First-principles data

PET-OMAD-S+D3(BJ) (machine-learned potential) gives hexagonal potassium tin phosphide KSnP [P6₃mc] a cell volume per atom of 27.2 Å³/atom. DFT (PBE) predicts that rhombohedral lead mercury telluride PbHgTe₂ [R3̄m] has a cell volume per atom of 32.0 Å³/atom. DFT (PBE) predicts that monoclinic zinc tin oxide ZnSnO₃ [Cm] has a cell volume per atom of 12.8 Å³/atom. Measurements on BaSnGe3O9 (P-6c2) at ambient pressure find a volume of 15.04 Å³/atom (diffraction). rigid-ion Morse (force field) predicts that BaSnGe3O9 [P-6c2] (at 8 GPa) has a cell volume per atom of 14.8 Å³/atom. PET-MAD-S 1.6 (machine-learned potential) gives HfZr2TiN4 [Cccm] a cell volume per atom of 11.4 Å³/atom. DFT (PBE) gives cubic ordered Si₀.₁₂₅Ge₀.₈₇₅ [P4̄3m] ((001) plane strained biaxially by -1%) a cell volume per atom of 23.0 Å³/atom. rSCAN gives tetragonal ordered Hf₀.₄Ti₀.₆N [I4/mmm] a cell volume per atom of 10.4 Å³/atom. DFT (PBE) gives trigonal Mg₂AsCl [P3m1] a cell volume per atom of 23.6 Å³/atom.